First-principles data

- FeBi2O2F4 (P21/c, monoclinic): r2SCAN+U atomic volume 13.6 Å³ per atom
- Os3MnGd2 (P63/mmc, hexagonal): r²SCAN atomic volume 18.1 Å³ per atom
- NbSiSb (P4/nmm, tetragonal): r²SCAN atomic volume 18.3 Å³ per atom
- BaSr2Au2As2 (Immm): PBE atomic volume 28.8 Å³ per atom
- MnCrO4H2 (Fdd2, orthorhombic): r2SCAN+U atomic volume 8.1 Å³ per atom
- Rh5Co3 (P4/mmm, tetragonal): r²SCAN atomic volume 12.9 Å³ per atom
- Ba2Ti5O9 (Pmm2): r2SCAN+U atomic volume 12.4 Å³ per atom
- TiZnBa3N4 (P4/nmm, tetragonal): r²SCAN atomic volume 19.3 Å³ per atom
- CaLiP (Pnma, orthorhombic): r2SCANh atomic volume 19.0 Å³ per atom
- KNbS2 (P63/mmc): HSE06+D3 atomic volume 18.9 Å³ per atom [measured: volume = 19.65 Å³/atom (diffraction)]
- Re2LiN4 (Pnnm, orthorhombic): r²SCAN atomic volume 10.6 Å³ per atom
- LiBF4 (Cmcm, orthorhombic): PBE atomic volume 11.1 Å³ per atom [measured: LiBF4 (P3121): volume = 12.67 Å³/atom (200 K, diffraction)]
- KCuCd3S4 (R3m): HSEsol atomic volume 23.1 Å³ per atom
- YBr3 (C2/m, monoclinic): r2SCAN+D4 atomic volume 35.5 Å³ per atom
- BeFeSi (I4mm, tetragonal): r²SCAN atomic volume 9.5 Å³ per atom
- Sr3Fe2O4Cl2 (I4/mmm): PBE atomic volume 16.5 Å³ per atom